First-principles data

We ran hybrid DFT (HSE06) on monoclinic ordered In₀.₆Al₀.₂Ga₀.₂P₀.₄As₀.₆ (Pm) (-0.8% [001] uniaxial strain) and found that its calculated smallest direct gap is 1.073 eV, its energy relative to the unstrained cell is 0.580 meV/atom and its uniaxial stress, positive in tension is -0.167 GPa. When tetragonal AgZnNbO₄ (I4̄) (under biaxial strain of -0.75% in the (001) plane) is calculated with hybrid DFT (HSE06), the calculated smallest direct gap is 4.370 eV, the energy relative to the unstrained cell is 0.310 meV/atom and the mean in-plane stress, positive in tension is -0.273 GPa. We ran r²SCAN+D3(BJ) on 4H-SnS₂ (-2% [112̄0] uniaxial strain) and found that its calculated smallest direct gap is 1.883 eV. Measurements on unstrained SnS2 (P-3m1) find a smallest direct gap of 2.88 eV (optical measurement). We ran GLLB-SC on monoclinic TiPtS₂Se₂ (Pm) and found that its calculated smallest direct gap is 0.685 eV. When tetragonal Ba₃Hf₂S₇ (I4/mmm) ([110], [001] shear strain component = +1.2%) is calculated with DFT (r2SCAN), the calculated smallest direct gap is 1.356 eV. We ran hybrid DFT (HSE06) on orthorhombic BeCd₂SeTe₂ (Imm2) and found that its calculated smallest direct gap is 1.768 eV. When monoclinic PNO₂F₆ (C2/m) (P = 1 GPa) is calculated with QSGW, the calculated smallest direct gap is 11.47 eV. When rhombohedral ordered Mg₀.₂₅Hg₀.₅Zn₀.₂₅Te (R3m) is calculated with hybrid DFT (HSE06), the calculated smallest direct gap is 0.979 eV. When MgPbMo2O8 (I-4) is calculated with hybrid DFT (HSE06), the calculated smallest direct gap is 3.839 eV and the hole mass (harmonic mean over directions) is 1.766 m_e. We ran PBE0-1/3 on rhombohedral CaCdC₂O₆ (R3̄) and found that its calculated smallest direct gap is 7.989 eV and its median energy of the optical transitions is 14.98 eV. We ran GW (G₀W₀@r²SCAN) on monoclinic TlZnI₃ (C2/m) and found that its calculated smallest direct gap is 4.507 eV and its median energy of the optical transitions is 7.120 eV. We ran r²SCANh on triclinic Ca₂Se₃ (P1̄) and found that its calculated smallest direct gap is 1.758 eV. When Cd3Zn2STe4 (Cm) (at 1 GPa) is calculated with TASK, the calculated smallest direct gap is 2.046 eV. When monoclinic YAgSe₂ (C2/m) (under biaxial strain of -3% in the (100) plane) is calculated with TPSSh, the calculated smallest direct gap is 2.107 eV. We ran HSE06+D3 on monoclinic C₁₂H₈O₂S (C2/c) (P = 1.5 GPa) and found that its calculated smallest direct gap is 3.672 eV. When Pt3NiS8 (R-3m) (+1.6% biaxial strain in the (10-10) plane) is calculated with DFT (LDA), the calculated smallest direct gap is 0.378 eV. When triclinic C₅H₉I₄Hg₂NO₂ (P1) is calculated with rVV10, the calculated smallest direct gap is 2.070 eV. We ran hybrid DFT (HSE06) on monoclinic K₂H₂Te (C2/c) and found that its calculated smallest direct gap is 4.098 eV, its shear modulus (Hill average) is 4.88 GPa, its Young's modulus (Hill average) is 13.10 GPa, its Poisson's ratio (Hill average) is 0.341, its longitudinal speed of sound in a polycrystal is 2.858 km/s and its transverse speed of sound in a polycrystal is 1.403 km/s. When monoclinic RhTeBr (C2/m) is calculated with DSH, the calculated smallest direct gap is 1.628 eV. When pseudowollastonite-type SrSiO₃ is calculated with B3PW91, the calculated smallest direct gap is 6.822 eV. When rhombohedral ordered In₀.₅Ga₀.₅F₃ (R3̄) is calculated with hybrid DFT (HSE06), the calculated smallest direct gap is 6.868 eV. We ran HSE06+D3 on rhombohedral ordered SbScSe₁.₅Te₁.₅ (R3m) (under biaxial strain of -1% in the (0001) plane) and found that its calculated smallest direct gap is 1.026 eV, its energy relative to the unstrained cell is 1.863 meV/atom and its mean in-plane stress, positive in tension is -1.043 GPa. We ran DFT (LDA) on monoclinic C₂H₂N₄O₁₂ (P2₁/c) and found that its calculated smallest direct gap is 3.996 eV. We ran PBE0 on tetragonal MgHfO₃ (P4mm) and found that its calculated smallest direct gap is 4.649 eV.